When GeSe (Pmc21) is calculated with optB86b-vdW, the density ρ is 5.28 g/cm3 and the formation energy ΔE$_{cp}$ relative to the most competing phases is 9 meV per atom. When GeSe (orthorhombic, Pnma) is measured, the density is 5.6 g/cm³ (298 K).

We ran Boltzmann equation in PET-MAD, on a structure that the potential relaxed and DFT didn't on YCo$_{3}$O$_{6}$ (C2/c) (temperature: 300) and found that its orientationally averaged κ$_{ph}$ at T = 300 K from the BTE with MLIP force constants is 25.32 W m⁻¹ K⁻¹, its lattice thermal conductivity along the most conductive direction at 300 K from the Boltzmann transport equation with a machine-learned potential is 34.05 W m⁻¹ K⁻¹, its Boltzmann-transport lattice thermal conductivity κ$_{l}$ along the poorest-conducting direction at 300 K from a machine-learned force field is 10.41 W m⁻¹ K⁻¹, its anisotropy factor κ$_{lat}$(max)/κ$_{lat}$(min) at T = 300 K from the BTE with MLIP force constants is 3.27, its MLIP-BTE average κ$_{lat}$ at 300 K with no isotope scattering is 25.34 W m⁻¹ K⁻¹ and its avg. phonon linewidth/frequency (300 K, BTE, ML potential) is 0.54 %.

We ran r²SCAN+rVV10 on HfOS (C2/m) and found that its formation energy is -2.67 eV atom⁻¹.

We ran DFT (r2SCAN) on Ti$_{4}$Pd$_{5}$Sb$_{5}$ (I$\bar{4}$) and found that its net magnetic moment μ is 0.00 μB per atom.

When Sn2OF2 (C2/m) is calculated with hybrid DFT (HSE06), the volume per atom is 20.2 Å³ per atom. Experiment gives it a volume of 18.87 Å³/atom (diffraction).

When tetragonal copper metaborate (CuB2O4) (No. 122) is calculated with r²SCAN+U, the formation energy is -2.18 eV atom⁻¹.

We ran DFT (r2SCAN) on HfSnS3 (P21/c) and found that its shear modulus G is 28 GPa and its modulus of elasticity in tension is 67 GPa.

We ran hybrid DFT (HSE06) on LiSc(OCN)$_{2}$(OH)$_{2}$ (Cm) (remark: without LO-TO splitting) and found that its highest-frequency Γ mode without LO–TO splitting is 3823 1/cm.

We ran r²SCAN+rVV10 on rock-salt GaTe (Fm-3m) and found that its signed spin polarisation of the current (majority +, minority −) is 0.00 %, its root mean square Fermi velocity is 12.64 10⁵ m/s, its lowest Drude plasma frequency in any crystal direction is 7.77 eV, its bulk resistivity times mean free path, ρ$_{0λ}$ is 10.3 10⁻¹⁶ Ω m², its best-axis resistivity scaling figure of merit ρ$_{0}$ × λ is 10.3 10⁻¹⁶ Ω m² and its resistivity × electron MFP, worst axis is 10.3 10⁻¹⁶ Ω m².

We ran DFT (r2SCAN) on Cu4B9Se9 (P-1) and found that its density ρ is 4.10 g/cm3 and its E$_{coh}$ is 4.48 eV atom⁻¹.

When a (0001)-oriented 1T-GeTe$_{2}$ surface (P$\bar{3}$m1) is calculated with r²SCAN+D4, the surface formation energy is 0.15 J/m2.

When MgZn3O4 (P3m1) is calculated with TASK, the calculated difference between the minimum direct gap and the fundamental gap with the TASK functional is 0.00 eV.

We ran r²SCAN+U on KNa$_{2}$CaFe$_{2}$(PO$_{4}$)$_{3}$ (C2/c) and found that its density ρ is 3.35 g/cm3 and its formation energy ΔE$_{cp}$ relative to the most competing phases is 34 meV per atom.

We ran DFT (r2SCAN) on the (001) surface of Ca3Al2Sb4 (C2/c) and found that its surface formation energy is 0.52 J/m2.

We ran Meep, on r²SCAN with the gap of HSE06 on SrHfS$_{3}$ (R$\bar{3}$) and found that its wire grid polarizer contrast ratio at 193 nm is 40.1 dB and its 193 nm transmittance as a wire-grid polarizer is 26 %.

We ran hybrid DFT (HSE06) on BaZnI4 (P21/c) and found that its calculated VBM–CBM gap is 4.02 eV.

We ran DFT (r2SCAN) on a (01$\bar{1}$5)-oriented Li$_{4}$H surface (R$\bar{3}$m) and found that its work function is 3.03 eV.

We ran DFT (r2SCAN) on La$_{3}$PrSn$_{4}$O$_{14}$ (R$\bar{3}$m) (temperature: 300) and found that its lattice contribution to the thermal conductivity at 300 K, maximized over direction (Boltzmann equation, r2SCAN functional) is 6.59 W m⁻¹ K⁻¹, its directionally averaged lattice thermal conductivity κ$_{l}$ at 300 K for a monoisotopic composition (Peierls–Boltzmann equation, r2SCAN) is 5.82 W m⁻¹ K⁻¹, its Γ$_{4ph}$/Γ$_{total}$ of heat-carrying phonons at 300 K (r2SCAN, BTE) is 8.0 %, its Λ at κ$_{cum}$/κ$_{L}$ = 0.5 (r2SCAN phonon BTE, 300 K) is 62.4 nm, its a-axis lattice thermal conductivity at 300 K (r2SCAN, phonon BTE) is 5.41 W m⁻¹ K⁻¹ and its κ$_{lat}$,b (300 K, BTE, r2SCAN) is 5.41 W m⁻¹ K⁻¹.

When BiCuTe$_{2}$ (Pnma) is calculated with r²SCAN+rVV10, the bulk elastic modulus is 42 GPa.

We ran r²SCAN with independent particles and HSE06's gap on Ga$_{8}$Ge$_{2}$As$_{8}$H$_{9}$Cl$_{8}$F (P3m1) and found that its variation of the optical absorption onset with polarisation is 2.64 eV, its ion-clamped dielectric constant within the independent-particle approximation (IPA) is 5.47, its photovoltaic efficiency limit for an absorber thickness of 500 nm is 19.1 % and its absorption coefficient at 589 nm is 1.47 per μm.

When TlEu$_{6}$Ag$_{3}$Te$_{14}$ (P6$_{3}$/mcm) is calculated with hybrid DFT (HSE06), the calculated VBM–CBM gap is 1.08 eV.

When Li$_{3}$La$_{2}$BiTe$_{2}$O$_{12}$ (I4$_{1}$22) is calculated with hybrid DFT (HSE06), the calculated minimum direct energy gap is 4.67 eV.

When GaGe$_{6}$Sb (I$\bar{4}$2m) is calculated with DFT (r2SCAN), the formation energy is 0.01 eV atom⁻¹.

We ran r²SCAN+rVV10 on the (131) surface of NdHf3S6 (C2/m) and found that its work function is 3.65 eV.